As measured, unstrained Li2O (Fm-3m) has a static permittivity of 6 (at 7-15 GHz, before irradiation, microwave cavity perturbation). We ran DFT-PBEsol on Li2O (P42/mnm) (-3.6% biaxial strain in the (110) plane, other dimensions held) and found that its static dielectric constant κ is 7.3.

We ran DFT-PBEsol on cubic InLiPdTi (F4̄3m) (remark: doubtful) and found that its static dielectric constant κ is 33.0.

We ran r2SCAN+D4 on MgZnTe2 (P-4m2) (-2.25% biaxial strain in the (001) plane, other dimensions held) and found that its static dielectric constant κ is 8.4.

Experiment gives unstrained CaSnO3 (perovskite, Pnma) a static permittivity of 14 (ceramic, 293 K, at 1 MHz). When CaSnO3 (R-3) (-1% biaxial strain in the (0001) plane) is calculated with DFT-r2SCAN, the static dielectric constant κ is 9.9.

We ran DFT-PBEsol on monoclinic AlAsGa₂InP₃ (Cm) (remark: doubtful) and found that its static dielectric constant κ is 13.2.

When rhombohedral CsIrTe₂ (R3̄m) (+2.25% [0001] uniaxial strain) is calculated with DFT-r2SCAN, the static dielectric constant κ is 13.6.

We ran DFT-r2SCAN on monoclinic NbO₄Y (P2/c) (pressure: 5 GPa) and found that its static dielectric constant κ is 16.0.

Experimentally, SeZn (F-43m) at ambient pressure has a static permittivity of 9.1 (unclamped). We ran DFT (LDA) on zinc-blende SeZn (pressure: 1 GPa) and found that its static dielectric constant κ is 10.0.

When orthorhombic Ba₂O₅RbTa (Immm) is calculated with DFT-r2SCAN (remark: doubtful: two programs disagree under PBEsol), the static dielectric constant κ is 36.0.

When monoclinic O₇Sb₂Zn₂ (C2/c) (constrained to the Zn₂V₂O₇ lattice) is calculated with DFT-r2SCAN, the static dielectric constant κ is 16.9.

We ran DFT-r2SCAN on rhombohedral CaIO₆RbSr (R3) (pressure: 5 GPa) and found that its static dielectric constant κ is 8.6.

We ran DFT-r2SCAN on MgGaAlSeS2Te (P1) (+1.6% biaxial strain in the (001) plane) and found that its static dielectric constant κ is 8.4.

We ran DFT-PBEsol on rhombohedral B₂CaO₆Si (R3̄) and found that its static dielectric constant κ is 8.9.

Experimentally, Ga2MgO4 (alloy, Fd-3m) has a static permittivity of 9.4 (microwave Hakki-Coleman resonator). We ran DFT-PBEsol on orthorhombic Ga₂MgO₄ (Cmcm) and found that its static dielectric constant κ is 35.1.

When Ba3Lu2O6 (I4/mmm) is calculated with DFT-r2SCAN, the static dielectric constant κ is 22.7.

We ran BLYP+D3(BJ) on AlGaSeS (Pm) and found that its static dielectric constant κ is 9.1.

When cubic Be₃HgTe₄ (P4̄3m) ((110)-plane biaxial strain: +1.5%) is calculated with DFT-r2SCAN (remark: doubtful), the static dielectric constant κ is 11.1.

When tetragonal AlO₄RbSi (I4̄) is calculated with DFT-PBEsol, the static dielectric constant κ is 6.3.

Measurements on Bi0.5Na0.5TiO3 (alloy, perovskite, rhombohedral, R3c) find a static permittivity of 705 (ceramic, 298 K, at 100 kHz, 95% dense, LCR meter). We ran DFT-PBEsol on NaBiTi2O6 (P4mm) (remark: doubtful: two programs disagree under PBEsol) and found that its static dielectric constant κ is 50.9.

When tetragonal AlInLi₂S₄ (I4̄) is calculated with r2SCAN+D3(BJ), the static dielectric constant κ is 7.0.

In experiments on PbZrO3 (Pbam) at ambient pressure, the static permittivity is 110 (ceramic, 293 K, at 1 MHz). We ran DFT-PBEsol on PbZrO3 (P21/m) (at 12 GPa) and found that its static dielectric constant κ is 24.7.

We ran DFT-PBEsol on cubic Au₃NbTe₄ (P4̄3m) (remark: doubtful) and found that its static dielectric constant κ is 12.3.

In the lab, LiNb3O8 (P21/c) at ambient pressure shows a static permittivity of 34. When monoclinic LiNb₃O₈ (Cm) (pressure: 2 GPa) is calculated with DFT-r2SCAN, the static dielectric constant κ is 26.6.

When tetragonal ordered Mg₀.₈Zn₀.₂S (I4̄m2) is calculated with DFT-PBEsol, the static dielectric constant κ is 7.2.